Task: estimate the SevenNet-0 (machine-learned potential) result for the GeTiO₄(100) surface [Cmmm] (12.8-Å-thick slab).
Answer: surface energy 0.46 J/m²

Q: What does PBE+D3(BJ) give for substitutional Cd on the Na site (Cd(Na)) (4-fold site) in Na₆PbO₅ [I4mm] (doped with 16.7% cadmium) (remark: doubtful)?
A: The net spin moment of the cell is 0.348 μB and the largest spin moment on one atom is 0.055 μB.

Task: estimate the DFT-PBEsol result for a freestanding sheet of GaAlO₃ [R3m] (3L) (remark: doubtful).
Answer: work function 4.14 eV

Task: estimate the DFT-PBEsol result for substitutional In on the Ge site (In(Ge)) (site 2 of 2) in Ge₂Sb₂Te₅ [Cm] (substitution level 1/8).
Answer: substitution energy -0.34 eV

Q: What does PET-OMat-S (machine-learned potential) give for Ni₃In₂Sb₂ [C2/m]?
A: The shear modulus (Hill average) is 40.66 GPa, the Young's modulus (Hill average) is 106.3 GPa, the Poisson's ratio (Hill average) is 0.307, the longitudinal speed of sound in a polycrystal is 4.159 km/s, the transverse speed of sound in a polycrystal is 2.194 km/s and the elastic Debye temperature is 277.5 K.

Q: What does DFT (LDA) give for α-AgF2 [Pbca]?
A: The density of states within about 0.4 eV of the Fermi level is 0.541 states/eV per atom.

Q: What does DFT-PBE give for the SrSbBr(100) surface [Fdd2] (3.7-Å-thick slab) (remark: doubtful: it includes the strain energy of another functional's geometry)?
A: The surface energy is -0.20 J/m².

Q: What does DFT-HSE06 give for CoSbS [P2₁3]?
A: The calculated band gap is 1.31 eV.
Measurements on CoSbS (Pbca) find a band gap of 0.69 eV (thermal gap from high-temperature resistivity, Arrhenius fit of resistivity).

Q: What does DFT-r2SCAN give for WRuO₄ [P-42₁m]?
A: The density of states within about 0.4 eV of the Fermi level is 0.194 states/eV per atom.

Q: What does DFT-PBE give for TaPO [P21/c]?
A: The lattice constant a is 5.953 Å, the lattice constant b is 5.676 Å, the lattice constant c is 5.220 Å, the density is 8.684 g/cm³, the mean distance to the nearest neighbour is 2.181 Å and the β of the conventional cell is 98.72 °.

Task: estimate the SevenNet-l3i5 (machine-learned potential) result for LiGeTaO5 [C2/c].
Answer: volume 13.0 Å³ per atom
Measurements on LiGeTaO5 (C2/c) find a volume of 12.59 Å³/atom (diffraction).

Task: estimate the DFT-PBEsol result for substitutional Nb on the Zr site (Nb(Zr)) in FeB-type ZrSi (biaxial ε∥ = -0.75% on (010), 12.5% Nb).
Answer: density of states within about 0.4 eV of the Fermi level 0.348 states/eV per atom

Task: estimate the DFT-r2SCAN result for the AlBAs₂(11-20) surface [R3m] (9.3-Å-thick slab) (remark: doubtful: it includes the strain energy of another functional's geometry).
Answer: surface energy 0.67 J/m²

Task: estimate the HSE06@PBE result for a thin film exposing the (010) face of Hg₂ZnTe₃ (film thickness ~13 Å, {110}-oriented with respect to the parent cubic axes, Se in place of the outermost Te).
Answer: calculated smallest direct gap 1.129 eV

Task: estimate the HSE06@PBE result for the (001) surface of Cs2Se [Pnma] (21.4 Å film).
Answer: electron affinity 1.08 eV

Task: estimate the DFT-PBE result for a neutral Al vacancy (site 2 of 4) in InAl4P5 [Cm] (30-atom cell) (remark: doubtful: the moment doesn't fit the electron count, so bands are partly filled on this k-mesh).
Answer: calculated widest gap near the Fermi level 1.007 eV and calculated gap between filled and empty levels 0.000 eV